Q: What does GGA-PBEsol give for a potassium-on-rubidium substitution in ordered Cs<sub>0.75</sub>Rb<sub>0.25</sub>F (space group #221) (on 1 of 4 sublattice sites)?
A: The calculated largest eigenvalue gap in the neighborhood of the Fermi level is 5.247 eV and the calculated ε(lowest unoccupied) − ε(highest occupied) is 5.247 eV.

Task: estimate the PBEsol+D3(BJ) result for SnSiC2 (space group P3m1).
Answer: calculated largest eigenvalue gap in the neighborhood of the Fermi level 0.939 eV and calculated ε(lowest unoccupied) − ε(highest occupied) 0.939 eV

Task: estimate the GGA-PBE result for V_N⁰ (site 4 of 4) in Sc7InN8 (space group Cmmm, No. 65) (periodic cell with 32 atoms).
Answer: calculated largest eigenvalue gap in the neighborhood of the Fermi level 0.451 eV and calculated ε(lowest unoccupied) − ε(highest occupied) 0.000 eV

Q: What does GGA-PBEsol give for Si_Ge (site 2 of 2) in MgZnGe2O6 (space group R3, No. 146) (site fraction 1/8)?
A: The calculated largest eigenvalue gap in the neighborhood of the Fermi level is 3.098 eV and the calculated ε(lowest unoccupied) − ε(highest occupied) is 3.098 eV.

Task: estimate the GGA-PBEsol result for HfZr2SiO8 (space group I-4, No. 82).
Answer: calculated largest eigenvalue gap in the neighborhood of the Fermi level 4.150 eV and calculated ε(lowest unoccupied) − ε(highest occupied) 4.150 eV

Q: What does B3LYP give for 4H-zinc sulfide (space group P63mc, No. 186)?
A: The calculated largest eigenvalue gap in the neighborhood of the Fermi level is 3.767 eV and the calculated ε(lowest unoccupied) − ε(highest occupied) is 3.767 eV.
In the lab, it shows a band gap of 3.85 eV (4H).

Task: estimate the GGA-PBE result for N substituting for O (3-fold site) in HfO2 (space group Pca21) (1 in 16).
Answer: calculated largest eigenvalue gap in the neighborhood of the Fermi level 2.896 eV and calculated ε(lowest unoccupied) − ε(highest occupied) 0.931 eV
In the lab, HfO2 (phase not stated) shows a band gap of 6.0 eV (gate oxide).

Task: estimate the PBE0 result for Bi2Sb2STe5 (space group Cm, No. 8).
Answer: calculated largest eigenvalue gap in the neighborhood of the Fermi level 1.285 eV and calculated ε(lowest unoccupied) − ε(highest occupied) 1.285 eV

Q: What does HSE06 hybrid DFT give for WMoS3Se (space group P3m1)?
A: The calculated largest eigenvalue gap in the neighborhood of the Fermi level is 1.448 eV and the calculated ε(lowest unoccupied) − ε(highest occupied) is 1.448 eV.

Q: What does PBE0 give for Cd_Na (4-fold site) in Na6PbO5 (space group I4mm, No. 107) (16.7% Cd-doped)?
A: The calculated largest eigenvalue gap in the neighborhood of the Fermi level is 1.128 eV and the calculated ε(lowest unoccupied) − ε(highest occupied) is 0.000 eV.

Q: What does AM05 give for Lu_Y in M'-yttrium tantalate (site fraction 1/4)?
A: The calculated largest eigenvalue gap in the neighborhood of the Fermi level is 4.066 eV and the calculated ε(lowest unoccupied) − ε(highest occupied) is 4.066 eV.
Experimentally, YTaO4 (P2/c) has an optical gap of 5.1 eV (at an unstated temperature, from absorption and luminescence, on a powder).

Task: estimate the GFN1-xTB (tight binding) result for Ga_Si (site 1 of 7) in GeSi7 (space group R3m, No. 160) (site fraction 1/28).
Answer: calculated largest eigenvalue gap in the neighborhood of the Fermi level 0.364 eV and calculated ε(lowest unoccupied) − ε(highest occupied) 0.000 eV

Task: estimate the r2SCAN meta-GGA result for ilmenite-type manganese metagermanate (space group R-3, No. 148).
Answer: calculated largest eigenvalue gap in the neighborhood of the Fermi level 2.009 eV and calculated ε(lowest unoccupied) − ε(highest occupied) 2.009 eV

Task: estimate the PBE+D3(BJ) result for Au_Pb in Ca3PbF8 (space group P4/mmm, No. 123) (site fraction 1/4).
Answer: calculated largest eigenvalue gap in the neighborhood of the Fermi level 3.795 eV and calculated ε(lowest unoccupied) − ε(highest occupied) 0.000 eV

Task: estimate the GGA-PBEsol result for a neutral Cl vacancy (next to 6 Na) in Na4TlCl4Br (space group R-3m) (30-atom cell) (remark: doubtful: the moment doesn't fit the electron count, so bands are partly filled on this k-mesh).
Answer: calculated largest eigenvalue gap in the neighborhood of the Fermi level 3.176 eV and calculated ε(lowest unoccupied) − ε(highest occupied) 0.000 eV

Q: What does PBEsol+D3(BJ) give for O substituting for N in willemite-II Si3N4 (space group I-43d) (1 in 16)?
A: The calculated largest eigenvalue gap in the neighborhood of the Fermi level is 3.525 eV and the calculated ε(lowest unoccupied) − ε(highest occupied) is 0.000 eV.
In the lab, undoped Si3N4 (amorphous) shows a band gap of 5.0 eV (stoichiometric).